{"compound": "Co1 Fe5 Ni2 Pd2", "space_group": "P4/mmm, No. 123", "system": "+2% equibiaxial strain in (001)", "method": "PBEsol", "strain normal to the (001) plane [%]": -2.635}
{"compound": "Ge1 Ni1 O3", "space_group": "R-3, No. 148", "system": "R-3-type order, 25% pairs of dissimilar atoms", "method": "vdW-DF-C09", "net moment [μB/atom]": 0.40}
{"compound": "Ga2 Pt2 Zn1", "space_group": "P-3m1, No. 164", "method": "r2SCAN", "lowest optical phonon at the zone centre (negative if imaginary) [cm⁻¹]": 82.56}
{"compound": "Nb1 O4 V1", "space_group": "Cmm2, No. 35", "system": "++− spin pattern", "method": "LDA+U", "density of states within about 0.4 eV of the Fermi level [states/eV per atom]": 0.448, "spin polarisation near the Fermi level [%]": 20.81, "largest spin moment on one atom [μB]": 1.672, "energy relative to the parallel start [meV per V atom]": 103.9}
{"compound": "Co2 Ge1 Si1 Sr1", "space_group": "I4mm, No. 107", "method": "MACE-MPA-0 (machine-learned potential)", "elastic constant C44 [GPa]": 52.43, "Poisson's ratio (Hill average)": 0.217, "longitudinal speed of sound in a polycrystal [km/s]": 4.436, "transverse speed of sound in a polycrystal [km/s]": 2.668, "elastic Debye temperature [K]": 339.5}
{"compound": "In1 S3 Sc1", "space_group": "Cmc2_1, No. 36", "method": "r2SCAN+D3(BJ)", "median energy of the optical transitions [eV]": 5.416}
{"compound": "Al1 S3 Ti1", "space_group": "Pnma, No. 62", "method": "PBEsol+DMFT", "largest lasting moment of a d shell in the paramagnet [μB]": 0.861, "largest instantaneous moment of a d shell [μB]": 1.531, "mass enhancement of the quasiparticles": 2.509}
{"compound": "As1 Hg1 Sb1", "space_group": "P3m1, No. 156", "method": "PBEsol+D3(BJ)", "remark": "doubtful: it includes the strain energy of another functional's geometry", "energy relative to the R3m structure [meV/atom]": -73.17}
{"compound": "CsCl-type ScSb", "method": "rVV10", "remark": "doubtful: it includes the strain energy of another functional's geometry", "energy of formation [eV/atom]": -0.54, "observed": "ScSb (Fm-3m): formation enthalpy = -224 kJ/mol (298 K, direct synthesis calorimetry)"}
{"compound": "N3 Nb1 Ta2", "space_group": "P-6, No. 174", "method": "r2SCAN", "lattice constant a [Å]": 5.215, "lattice constant c [Å]": 2.915, "density [g/cm³]": 12.02, "mean distance to the nearest neighbour [Å]": 2.081, "shortest distance from N to its first shell of neighbours [Å]": 2.036, "longest distance from N to its first shell of neighbours [Å]": 2.182}
{"compound": "As1 Gd1 O2 S1", "space_group": "Cm, No. 8", "method": "SevenNet-l3i5 (machine-learned potential)", "remark": "without LO-TO splitting", "top optical phonon [cm-1]": 584}
{"compound": "Ba3 Ir1 O6", "space_group": "C2/m, No. 12", "system": "under biaxial strain of +2.4% in the (010) plane, other dimensions fixed", "method": "HSE06", "remark": "doubtful: two programs disagree under PBEsol", "net moment [μB/atom]": 0.30}
{"compound": "Al5NAs3Sb", "space_group": "Cm", "method": "PET-OMat-S (machine-learned potential)", "energy of formation [eV/atom]": -0.33}
{"compound": "zinc-blende GaN", "space_group": "F-43m", "system": "+1.6% uniaxial strain along [110]", "method": "GLLB-SC", "hole mass (harmonic mean over directions) [m_e]": 0.396, "observed": "unstrained GaN (wurtzite, P63mc): hole mass = 0.8 m_e (approximate)"}
{"compound": "Ba2SrWO6", "space_group": "C2/m", "system": "+2.25% biaxial strain in the (010) plane", "method": "PBEsol", "energy relative to the unstrained cell [meV/atom]": 8.704, "mean in-plane stress, positive in tension [GPa]": 4.043}
{"compound": "N4 Rb2 Ti1 W1", "space_group": "I-4, No. 82", "system": "-1% equibiaxial strain in (001)", "method": "SCAN+rVV10", "mean electron mass [m_e]": 0.56}
{"compound": "Cu1 Fe3 Ni7 Pt1", "space_group": "Pmmm, No. 47", "method": "AM05", "net moment [μB/atom]": 1.12}
{"compound": "Hf1 La6 Sc2", "space_group": "C2/m, No. 12", "system": "C2/m-type order, 33% pairs of dissimilar atoms", "method": "PBEsol", "volume [Å³/atom]": 29.6}
{"compound": "chalcopyrite AgAlSe2", "system": "+0.8% [110] uniaxial strain", "method": "r2SCAN0", "calculated band gap [eV]": 3.28, "observed": "unstrained AgAlSe2 (I-42d): band gap = 2.55 eV"}
{"compound": "As1 Cs3 O4", "space_group": "Imm2, No. 44", "method": "BEEF-vdW", "energy of formation [eV/atom]": -1.72, "observed": "As1 Cs3 O4 (phase not stated): formation enthalpy = -1668.5 kJ/mol, or -2.1616 eV/atom (298.15 K)"}
{"compound": "Ag1 Cu1 Pd1 Se4", "space_group": "Imma, No. 74", "method": "PBEsol", "volume [Å³/atom]": 20.9}
{"compound": "BeZn5Se2Te4", "space_group": "P3m1", "method": "r2SCAN", "density [g/cm³]": 5.420, "mean distance to the nearest neighbour [Å]": 2.514, "lattice constant a [Å]": 4.159, "lattice constant c [Å]": 20.54, "mean distance from the Be site to its 4 nearest neighbours [Å]": 2.505}
{"compound": "Br6 Tl2 W1", "space_group": "Fm-3m, No. 225", "method": "vdW-DF3-opt1", "volume [Å³/atom]": 28.9}
{"compound": "Sr2BiSbO6", "space_group": "R-3", "system": "on the lattice of Ca2BiSbO6", "method": "HSE06", "mean distance to the nearest neighbour [Å]": 2.097, "mean distance from the Sr site to its 6 nearest neighbours [Å]": 2.629}